orthorhombic YF3 (Pnma) / PBEsol / mean atomic volume: 11.8 A^3/atom [measured: volume = 11.96 Å³/atom (diffraction)]
O'3-NaNiO2 (C2/m) / LDA / unit-cell parameter a: 5.303 Å / b lattice parameter: 2.789 Å / unit-cell parameter c: 5.416 Å / angle between the a and c axes: 111.05 degrees [measured: a = 5.319, b = 2.845, c = 5.583 Å (Rietveld refinement of powder X-ray and neutron diffraction, on the paper's own axes)]
Mo2BC (Cmcm) / revTPSS / ΔEf: -0.34 eV atom⁻¹
magnetite (Fe3O4) / BLYP / net magnetization: 0.57 μB per atom [measured: saturation moment per atom = 0.57 μB (magnetite, approximate value)]